Al₂S₂Te (space group I4₁md) by RS-DDH+SOC → theoretical band gap 3.86 eV
YAgSe₂ (space group P3m1), cell parameters taken from YAgS₂ by rSCAN → theoretical band gap 1.77 eV
MoNi₄ (space group I4/m), +3% (001) biaxial strain by HISS → theoretical band gap 0.00 eV [observed: unstrained MoNi4 (I4/m): band gap = 0 eV (metallic, no gap)]
La₂GeMoO₈ (space group I-4) by LC-ωPBE → theoretical band gap 9.84 eV
NaSnAs (space group P6₃mc) by HSE06+D3(BJ) → theoretical band gap 0.62 eV [observed: band gap = 0.65 eV (powder, diffuse reflectance)]
Sc7InO12 (space group Pm) by GW (G0W0 from r²SCAN) → theoretical band gap 4.52 eV
cinnabar CdTe (space group P3121), -1.2% biaxial strain in the (10-10) plane by DFT (LDA) → theoretical band gap 0.00 eV [observed: unstrained CdTe (zincblende, F-43m): band gap = 1.56 eV (300 K)]
Sn₂Sb₂Te₅ (space group Cm) by OFR2 → theoretical band gap 0.00 eV
ordered Ti₀.₅Zr₀.₅Zn (space group P4/mmm) by optB86b-vdW → theoretical band gap 0.00 eV
CaTiPt₂In (space group I-4m2) by r²SCAN+SOC → theoretical band gap 0.00 eV
ScZrN (space group P-6m2), +1.5% (11-20) biaxial strain by hybrid DFT (HSE06) → theoretical band gap 0.00 eV
RuNi₃Al₄ (space group P4/mmm) by DFT (LDA) → theoretical band gap 0.00 eV
RbMgTeI (space group P3m1) by TPSS → theoretical band gap 2.79 eV
GaAlB₂N₄ (space group Pm) by DD-RSH-CAM → theoretical band gap 6.01 eV
GaBNAs (space group P-6m2), +0.5% (0001) biaxial strain by GW (G0W0 from r²SCAN) → theoretical band gap 0.40 eV
LiMgHgP (space group F-43m) by DFT (r2SCAN) → theoretical band gap 0.36 eV
zinc cyanamide (space group I-42d), at 2 gigapascals by hybrid DFT (HSE06) → theoretical band gap 4.93 eV [observed: ZnCN2 (I-42d) at ambient pressure: band gap = 4.32 eV (indirect gap)]
SrBiSe₃ (space group C2/m) by hybrid DFT (HSE06) → theoretical band gap 1.55 eV
La3CSb (space group Pm-3m) by DFT (LDA) → theoretical band gap 0.00 eV
CdGa (space group P-6m2) by hybrid DFT (HSE06) → theoretical band gap 0.00 eV
CaPdAuGa (space group R3m) by hybrid DFT (HSE06) → theoretical band gap 0.00 eV
BeHgCd₂S₄ (space group R3m) by B3LYP → theoretical band gap 1.90 eV
Y₃As₂Bi (space group P-3m1), +1.6% (0001) biaxial strain by r²SCAN+D3(BJ)-ATM → theoretical band gap 0.00 eV
BeZnTe₂ (space group Pmn2₁), under uniaxial strain of -2.4% in the [001] direction by DFT-PBEsol → theoretical band gap 1.67 eV